When cubic triniobium tin is calculated with PBE, the longitudinal sound speed is 4.82 km s⁻¹, the shear-wave speed is 1.85 km s⁻¹ and the Debye characteristic temperature is 235 K. When it is measured, the Debye temperature is 234 K (polycrystal, 98.3% dense, calorimetric, T^3 term of the normal-state heat capacity below 22 K). When 1T-nickel ditelluride (space group P-3m1, No. 164) is calculated with AM05, the longitudinal sound speed is 3.56 km s⁻¹, the shear-wave speed is 1.96 km s⁻¹ and the Debye characteristic temperature is 227 K. We ran r²SCAN+rVV10 on Nb<sub>2</sub>CAs MAX phase (space group P6<sub>3</sub>/mmc, No. 194) and found that its longitudinal sound speed is 7.08 km s⁻¹, its shear-wave speed is 4.09 km s⁻¹ and its Debye characteristic temperature is 554 K. Experimentally, it has a Debye temperature of 520 K (211 MAX phase, calorimetric). When PtHg2 (space group P4/mmm) is calculated with rev-vdW-DF2, the longitudinal sound speed is 2.99 km s⁻¹, the shear-wave speed is 1.36 km s⁻¹ and the Debye characteristic temperature is 158 K. In experiments on it, the Debye temperature is 167 K (tetragonal, 199Hg Mössbauer recoil-free fraction). We ran PBE on tetragonal thallium indium ditelluride and found that its longitudinal sound speed is 2.20 km s⁻¹, its shear-wave speed is 1.24 km s⁻¹ and its Debye characteristic temperature is 125 K. When it is measured, the Debye temperature is 148 K (TlSe type). When spinel mercury chromium selenide is calculated with PBEsol, the longitudinal sound speed is 4.00 km s⁻¹, the shear-wave speed is 1.91 km s⁻¹ and the Debye characteristic temperature is 227 K. When HgCr2Se4 (Fd-3m) is measured, the Debye temperature is 540 K (spinel, high temperature range). We ran rVV10 on Ba2NiWO6 (space group Fm-3m) and found that its longitudinal sound speed is 5.55 km s⁻¹, its shear-wave speed is 3.01 km s⁻¹ and its Debye characteristic temperature is 417 K. When α-samarium (space group R-3m, No. 166) is calculated with BLYP, the longitudinal sound speed is 2.98 km s⁻¹, the shear-wave speed is 1.70 km s⁻¹ and the Debye characteristic temperature is 171 K. Experiment gives Sm (R-3m) a longitudinal speed of sound of 2.89 km/s, a transverse speed of sound of 1.618 km/s (293 K) and a Debye temperature of 169.5 K (limiting value at 0 K; ultrasonic or calorimetric, not stated which). We ran optB88-vdW on AuBe5-type Ni<sub>5</sub>Zr and found that its longitudinal sound speed is 5.93 km s⁻¹, its shear-wave speed is 3.14 km s⁻¹ and its Debye characteristic temperature is 450 K. When Ni5Zr (F-43m) is measured, the Debye temperature is 485 K (AuBe5 type). We ran r²SCAN on PrNi5 (space group P6/mmm) and found that its longitudinal sound speed is 5.29 km s⁻¹, its shear-wave speed is 2.79 km s⁻¹ and its Debye characteristic temperature is 386 K. In the lab, it shows a Debye temperature of 230 K (hexagonal). When palladium silicide (space group P-62m, No. 189) is calculated with revPBE+D3, the longitudinal sound speed is 5.48 km s⁻¹, the shear-wave speed is 2.55 km s⁻¹ and the Debye characteristic temperature is 348 K. Experimentally, it has a Debye temperature of 337 K (calorimetric, low-temperature specific heat). We ran optB86b-vdW on DyCuGe (space group P63mc) and found that its longitudinal sound speed is 4.44 km s⁻¹, its shear-wave speed is 2.59 km s⁻¹ and its Debye characteristic temperature is 320 K. We ran BEEF-vdW on GdRh (space group Pm-3m) and found that its longitudinal sound speed is 3.70 km s⁻¹, its shear-wave speed is 1.74 km s⁻¹ and its Debye characteristic temperature is 210 K. As measured, GdRh (Pm-3m) has a Debye temperature of 198 K (CsCl type, polycrystal, calorimetric, heat pulse calorimetry). When CsOs2O6 (space group Fd-3m) is calculated with revPBE, the longitudinal sound speed is 5.68 km s⁻¹, the shear-wave speed is 3.34 km s⁻¹ and the Debye characteristic temperature is 444 K. As measured, it has a Debye temperature of 232 K (β-pyrochlore). We ran PBE on hcp scandium and found that its longitudinal sound speed is 5.67 km s⁻¹, its shear-wave speed is 3.25 km s⁻¹ and its Debye characteristic temperature is 369 K. Experimentally, it has a longitudinal speed of sound of 5.57 km/s, a transverse speed of sound of 3.07 km/s (polycrystal, transducer transit time) and a Debye temperature of 360 K (compiled low-temperature limit). When rock-salt EuS (space group Fm-3m) is calculated with AM05, the longitudinal sound speed is 4.24 km s⁻¹, the shear-wave speed is 2.59 km s⁻¹ and the Debye characteristic temperature is 291 K. In experiments on it, the Debye temperature is 262 K (cubic).